Computed values

* PbZnSeTe (space group R3m): GGA-PBEsol minimum optical phonon frequency ω_min at the Γ point (imaginary modes negative) 13.56 cm⁻¹
* PbZnTe2 (space group P-4m2): PET-OMAD-S (machine-learned potential) minimum optical phonon frequency ω_min at the Γ point (imaginary modes negative) 26.74 cm⁻¹
* NbRuCuAl (space group Pmmm): MACE-MPA-0 (machine-learned potential) (remark: doubtful: it relaxed to a cell whose proportions differ from the given one's by over 8%) minimum optical phonon frequency ω_min at the Γ point (imaginary modes negative) 93.81 cm⁻¹
* WMoGeSi3 (space group Amm2): PET-OMat-S (machine-learned potential) minimum optical phonon frequency ω_min at the Γ point (imaginary modes negative) 152.1 cm⁻¹
* hcp Al (space group P63/mmc): DFT-LDA minimum optical phonon frequency ω_min at the Γ point (imaginary modes negative) 146.6 cm⁻¹
* SrCaScIrO6 (space group F-43m): MACE-MPA-0 (machine-learned potential) minimum optical phonon frequency ω_min at the Γ point (imaginary modes negative) -175.9 cm⁻¹
* α-AgGaO2 (space group R-3m): r²SCAN minimum optical phonon frequency ω_min at the Γ point (imaginary modes negative) 85.52 cm⁻¹
* Cs2HF (space group R-3m), uniaxial [0001] strain of +2.4%, laterally clamped: DFT-LDA (remark: doubtful) minimum optical phonon frequency ω_min at the Γ point (imaginary modes negative) 43.83 cm⁻¹
* Mg3ZnSe4 (space group P-43m): AM05 minimum optical phonon frequency ω_min at the Γ point (imaginary modes negative) 78.83 cm⁻¹
* Cd2AsBr (space group P3m1), -0.5% biaxial strain parallel to (0001): GGA-PBE minimum optical phonon frequency ω_min at the Γ point (imaginary modes negative) 28.76 cm⁻¹
* InGa2As3 (space group I-4m2), -0.8% biaxial strain in the (001) plane: GFN1-xTB (tight binding) minimum optical phonon frequency ω_min at the Γ point (imaginary modes negative) 33.08 cm⁻¹
* HgCd2S2Se (space group Imm2): Stillinger-Weber (force field) minimum optical phonon frequency ω_min at the Γ point (imaginary modes negative) 77.45 cm⁻¹
* Sc3AlN4 (space group C2/m), -0.8% biaxial strain parallel to (001): r²SCAN minimum optical phonon frequency ω_min at the Γ point (imaginary modes negative) 183.6 cm⁻¹
* ZrTi2VSi4 (space group Pmm2): GGA-PBEsol minimum optical phonon frequency ω_min at the Γ point (imaginary modes negative) 93.10 cm⁻¹
* Cd4SSe2Te (space group P3m1), biaxially strained by +2% in the (0001) plane, cell otherwise fixed: Stillinger-Weber (force field) minimum optical phonon frequency ω_min at the Γ point (imaginary modes negative) 45.75 cm⁻¹
* Sc2InN3 (space group Immm), uniaxial strain ∥ [100]: -1.2%: GGA-PBE minimum optical phonon frequency ω_min at the Γ point (imaginary modes negative) 133.2 cm⁻¹, direction-averaged optical dielectric constant 9.503, long-wavelength index of refraction (isotropic average) 3.083
* rock salt TiN, +1.5% biaxial strain parallel to (001): GFN1-xTB (tight binding) minimum optical phonon frequency ω_min at the Γ point (imaginary modes negative) 248.7 cm⁻¹
* fluorite-type Al2Cu (space group Fm-3m), under 5 GPa: PBE+D3 minimum optical phonon frequency ω_min at the Γ point (imaginary modes negative) 290.1 cm⁻¹
* Ge3Si (space group C2/m): GGA-PBE minimum optical phonon frequency ω_min at the Γ point (imaginary modes negative) 62.94 cm⁻¹
* ZrTi3Si3Ge (space group Pm): MACE-MPA-0 (machine-learned potential) minimum optical phonon frequency ω_min at the Γ point (imaginary modes negative) 122.1 cm⁻¹
* SnPtS4, sheet: GGA-PBE minimum optical phonon frequency ω_min at the Γ point (imaginary modes negative) 99.91 cm⁻¹
* rutile-type ZrO2 (space group P42/mnm): PET-OMat-S (machine-learned potential) minimum optical phonon frequency ω_min at the Γ point (imaginary modes negative) 78.22 cm⁻¹
* fluorite-type CoSi2 (space group Fm-3m), +1.5% uniaxial strain along [110]: DFT-LDA minimum optical phonon frequency ω_min at the Γ point (imaginary modes negative) 332.2 cm⁻¹
* β-Si3N4 (space group P63/m), uniaxial strain ∥ [0001]: +1%: GGA-PBE minimum optical phonon frequency ω_min at the Γ point (imaginary modes negative) 174.7 cm⁻¹, direction-averaged optical dielectric constant 4.280, long-wavelength index of refraction (isotropic average) 2.069, linear birefringence (e-ray index minus o-ray index) 0.029 [expt.: unstrained Si3N4 (P63/m): electronic permittivity = 4; unstrained Si3N4 (β, P63/m): refractive index = 2.02 (single crystal, at 589 nm, in the basal plane, immersion)]